Simulation summary

Q: What does r²SCAN give for BeHg3S4 in P-43m (at 1 GPa)?
A: The hole effective mass (harmonic mean over directions) is 0.870 m_0 and the median photon energy of the optical transitions is 4.824 eV.

Q: What does PBEsol+DMFT give for Ti2CdBr4 in C2/m?
A: The calculated band gap is 0.00 eV.

Q: What does r2SCAN+D3(BJ) give for C8H7SbS2 in P21?
A: The calculated lowest direct band-gap energy E_dir is 0.902 eV.

Q: What does r²SCAN give for ordered SrHf0.5Ti0.5Se3 in P4mm (at 0.5 GPa)?
A: The volume is 26.6 Å3/atom.

Q: What does HSE06 give for PtMn in P4/mmm (+1% biaxial strain in the (100) plane) (remark: doubtful: the run may have ended in a false, metastable or unconverged electronic or spin state)?
A: The DOS near E_F (about ±0.4 eV) is 0.272 states/eV per atom.

Q: What does PET-OMat-S (machine-learned potential) give for Si3Mo2C2N3 in R3m (at 16 GPa)?
A: The volume is 8.5 Å3/atom.

Q: What does LAK give for C5FeO5 in C2/c (at 1.5 GPa) (remark: doubtful)?
A: The hole effective mass (harmonic mean over directions) is 5.653 m_0.

Task: estimate the GGA-PBEsol result for In3Ga4BN8 in P3m1.
Answer: average electron effective mass 0.10 m_0

Q: What does TM give for Sc3HfAg4 in I4/mmm (I4/mmm order with 50% unlike pairs) (remark: doubtful: it includes the strain energy of another functional's geometry)?
A: The relative energy E_rel (reference: P4/mmm ordering) is 6.630 meV per atom.

Q: What does GAM give for Fe5Pt6Pd in Cmmm (no spin) (remark: doubtful: it includes the strain energy of another functional's geometry)?
A: The relative energy vs. the run started from ferromagnetic order is 1544 meV per Fe atom.

Task: estimate the MACE-MPA-0 (machine-learned potential) result for TiV2CrN4 in Imma (Imma order with 46% unlike pairs).
Answer: ΔE_f -1.08 eV/atom

Q: What does rev-vdW-DF2 give for CuZrF6 in R-3?
A: The ΔE_f is -2.96 eV/atom.

Q: What does r²SCAN give for PdPt5 in C2/m (-2.25% uniaxial strain along [010], other dimensions held)?
A: The DOS near E_F (about ±0.2 eV) is 1.647 states/eV per atom, the energy difference ΔE with respect to the unstrained lattice is 9.233 meV per atom and the σ (uniaxial, tension positive) is -9.450 GPa.

Q: What does GGA-PBEsol give for CaH2 in Fm-3m?
A: The volume is 12.9 Å3/atom.
As measured, CaH2 (Pnma) has a volume of 12.23 Å³/atom (293 K, diffraction).

Q: What does GGA-PBEsol give for VCrPt6 in P-6m2?
A: The ΔE_f is -0.31 eV/atom.

Task: estimate the r2SCAN-L result for Bi4S3 in R-3m.
Answer: calculated band gap 0.00 eV

Task: estimate the MS1 result for CTe2 in Pbcn (remark: doubtful).
Answer: average electron effective mass 0.69 m_0

Task: estimate the SevenNet-0 (machine-learned potential) result for Ca2CeIr in Cmcm (remark: without LO-TO splitting).
Answer: top zone-centre optical mode 178 cm^-1

Task: estimate the r²SCAN result for RbBiV2O6 in I-42m.
Answer: lattice parameter a 5.447 angstrom, c-axis length 7.787 angstrom, mass density 7.078 g cm⁻³ and mean nearest-neighbour distance 2.070 angstrom

Q: What does mBEEF give for Sc4NiPd2Zn in R-3m?
A: The ΔE_f is -0.74 eV/atom.

Q: What does LDA give for PbHgTe2 in P4/mmm (remark: doubtful: it includes the strain energy of another functional's geometry)?
A: The ΔE_f is 0.03 eV/atom.

Task: estimate the HISS result for SrMg2Au2Al2 in R-3m.
Answer: compression modulus 59 GPa

Task: estimate the r²SCAN result for HgGaC4N4S4 in I-4.
Answer: ΔE_f 0.08 eV/atom

Q: What does r²SCAN give for CsSrBiBr6 in P-31c (on the lattice of CsCaBiBr6)?
A: The calculated lowest direct band-gap energy E_dir is 4.161 eV.

Task: estimate the LDA result for MoPt5Cu4 in P4/mmm.
Answer: DOS near E_F (about ±0.2 eV) 0.785 states/eV per atom

Q: What does vdW-DF-cx give for Al2PAs in Pmn21 (+2.4% uniaxial strain along [010])?
A: The hole effective mass (harmonic mean over directions) is 0.385 m_0.

Q: What does rVV10 give for C6H9N3S2 in P21 (-1.2% biaxial strain in the (001) plane) (remark: doubtful)?
A: The hole effective mass (harmonic mean over directions) is 3.595 m_0.

Q: What does GGA-PBEsol give for AgCuFe2O4 in P-6m2 (remark: doubtful: it relaxed to a cell whose proportions differ from the given one's by over 8%)?
A: The volume is 10.3 Å3/atom.

Q: What does MEAM (force field) give for Pd7Al3 in C2/m (-2.4% biaxial strain in the (010) plane, other dimensions held)?
A: The energy difference ΔE with respect to the unstrained lattice is 20.03 meV per atom and the mean in-plane stress (negative in compression) is -10.40 GPa.

Task: estimate the HSE06 result for NaTiSe2 in C2/c.
Answer: calculated band gap 1.08 eV

Task: estimate the GGA-PBEsol result for RuPt2AgCu4 in R-3m (+1.5% biaxial strain in the (11-20) plane).
Answer: DOS near E_F (about ±0.2 eV) 0.739 states/eV per atom, spin polarization near E_F -24.37 %, largest on-site spin moment 1.339 Bohr magnetons, energy difference ΔE with respect to the unstrained lattice 5.402 meV per atom and mean in-plane stress (negative in compression) 4.582 GPa

Task: estimate the r²SCAN result for TiNbCu4Al2 in P4/mmm (+1% biaxial strain in the (001) plane) (remark: doubtful).
Answer: energy difference ΔE with respect to the unstrained lattice 1.202 meV per atom